According to HSE06-D3(BJ)//r2SCAN+rVV10, trimethylaluminium adsorbed on a-SiO2 (4.1 OH/nm²) (in-plane cell area 1.45 nm²) (remark: not checked against measurements; one patch of a glass that a learned potential made; the slab has a lower form) has a molecular adsorption energy (negative if bound) of -1.10 eV. According to RPBE//rev-vdW-DF2, the elementary step CH3C* → CH2C* + H* on the Si-terminated (011) surface of PtSi (axes b < a < c) (remark: not checked against measurements; the surface itself rearranges) has a reaction energy (each species adsorbed separately) of -0.24 eV. According to rev-vdW-DF2, the loss of one Cl atom from adsorbed SiHCl3 to the Ru(0001) surface, leaving SiHCl2* and Cl* (remark: this method missed its lab check; it probably has a faster way to split; the saddle is mainly another motion than the bond's breaking; further bonds break past the saddle) has an activation barrier from the adsorbed reactant of 0.18 eV and an energy of the transition state relative to the gas-phase reactant of -0.38 eV. At the ωB97X-D3(BJ) level, gaseous SnH3(OMe) (name: trihydrido(methoxo)tin) shows a shortest Sn-H distance (center to ligand) of 1.693 Å, a longest Sn-H distance (center to ligand) of 1.704 Å, a Sn-O distance of 1.964 Å, a smallest H-Sn-H angle of 111 degrees, a largest H-Sn-H angle of 113 degrees and a smallest H-Sn-O angle of 104 degrees. According to LC-ωPBE-D3(BJ)/SMD//B3LYP-D4, the aqueous cleavage of the Si-N bond of Si(OH)3-N(SiH3)2 (a cluster model of silicon nitride) by HO2⁻ (keeping its O-O bond) (with 3 extra explicit water molecules and 1 M etchant, via an associative route) (remark: this method missed its lab check; ωB97M-V's Si-N barriers are far below those from measured etch rates) has a Gibbs energy barrier at 25 °C (largest rise from the reactants or any minimum reached first) of 72.4 kJ/mol and a log10 of the Eyring rate per bond in s⁻¹ (25 °C, 1 mol/L of etchant) of 0.1. At the HSE06 ΔSCF on r2SCAN geometries level, Mg substituting for Zn next to Li substituting for Zn in InGaZnO4 (IGZO) [P2/m, No. 10] (Ga and Zn ordered in rows, charge -1, atom: O with 2 Ga at 1.87 Å, 1 Li at 2.03 Å and 1 Mg at 2.15 Å, 2.0 Å from the defect) (remark: such values missed their lab check) shows a core-level O 1s binding-energy shift (relative to the same site in the perfect crystal) of -0.64 eV and a core-level O 1s binding-energy shift (relative to the mean over O's sites in the perfect crystal) of -0.37 eV. According to rev-vdW-DF2, the band of the Ge-H stretch of GeH2 bonded to two Si (the lower in wavenumber of 2 such; one mode per cell) at the reacting site before the step Cl* + H* → HCl(g) (with one atom from each of two neighbouring top atoms that aren't dimerised (SiH-Cl and GeH-H); each site atom also has an outer H) on otherwise H-passivated Si(001)-(2×1) surface (2.4 nm² per periodic cell) has a mean length of the stretching bonds of 1.551 Å. According to ωB97M-V//ωB97X-D3(BJ), the gas-phase formation of NbF4I and HF from NbF5 and HI by protonolysis has a Eckart tunneling factor at the highest transition state (100 °C) of 1, a Eckart tunneling factor at the highest transition state (200 °C) of 1, a Eckart tunneling factor at the highest transition state (300 °C) of 1 and a Eckart tunneling factor at the highest transition state (400 °C) of 1. According to r2SCAN, Ru migration by the interstitial mechanism in HfB2 [P6/mmm] has a Bader charge of Ru (at the transition state) of -0.73 e, a magnetic moment of Ru (at the transition state) of 0.0 μB, a relaxation volume (at the transition state) of 26.2 Å³, a shortest Ru-B distance (at the transition state) of 1.99 Å and a shortest Ru-Hf distance (at the transition state) of 2.10 Å. According to LAK on r2SCAN geometries, an O atom (bonded to 3 Zn; to 1 Ga and 2 Zn without the defect; 2.70 Å from the defect) at an O vacancy (charge +2; the missing O was bonded to 1 In, 1 Ga and 1 Zn; nearest metals In at 2.2 Å, Ga at 2.5 Å, Zn at 2.7 Å, Zn at 3.0 Å and Ga at 3.8 Å) in amorphous In-Ga-Zn oxide (In:Ga:Zn = 1:3:2) (remark: such values missed their lab check; a learned potential made the glass; includes a lasting rearrangement of the glass) has a quadrupole coupling C_Q of ¹⁷O of 5.30 MHz. At the LDA level, rock salt-type Al0.67Sc0.33N:Lu (12.5% of cations) (stress-free, Al26Sc16Lu6N48 SQS supercell, one configuration) (remark: the same calculation in r2SCAN+rVV10 missed its lab check) shows an energy relative to the wurtzite phase of 7.9 meV per formula unit. At the LAK + Landauer transport level, the Σ3 (110) twist grain boundary in fcc Cu (remark: the same calculation in r2SCAN missed its lab check; a lower structure may exist) shows a specific resistance of 0.121 fΩ m², a mean electron reflection probability of 12.4 % and a Landauer conductance per area of 1.026 ×10¹⁵ S/m². According to r2SCAN+rVV10, a short-circuited TiN(111)/Hf0.5Zr0.5O2(001)/TiN(111) capacitor with a polar Pca2_1 film and Ti-terminated electrodes (8 cation planes thick, ordered alloy, rock-salt TiN strained to fit the film, abrupt single-domain model, polarization counted from cubic fluorite, polarized from bottom to top, with one O moved from the film's outermost layer into the electrode at the bottom interface, one per 79 Å², neutral cell, planes counted from the interface that the polarization points away from) (remark: not checked against measurements; an electrode reconstructed; the vacancy moved or changed its form; the defect is spread over several sites; the film became distorted at an interface) has a defect-induced band shift relative to the Fermi level in cation plane 7 of 0.00 eV and a defect-induced band shift relative to the Fermi level in cation plane 8 of 0.00 eV. According to PBEsol on HSE06 geometries, a Si vacancy next to Ti substituting for Si in 4H-silicon carbide (4H polytype, charge -3, spin 1/2, on the hexagonal site of Si and the quasi-cubic site of Si, about C1 symmetry) has a net spin on all the C atoms of 0.92 electrons, a net spin on all the Si atoms of 0.07 electrons and a net spin on all the Ti atoms of 0.00 electrons. At the ωB97M-V//ωB97X-D3(BJ) level, the gas-phase dissociation SnMe(OMe)⁻ → SnMe + OCH3⁻ (remark: not checked against measurements) shows a dissociation energy at 0 K of 2.51 eV. According to r2SCAN, LuRuB2 [Pnma] (axes b < a < c) has a lattice constant a of 5.788 Å, a lattice constant b of 5.236 Å and a lattice constant c of 6.261 Å. Experimentally, it has a = 5.809, b = 5.229, c = 6.284 Å (diffraction, on the paper's own axes).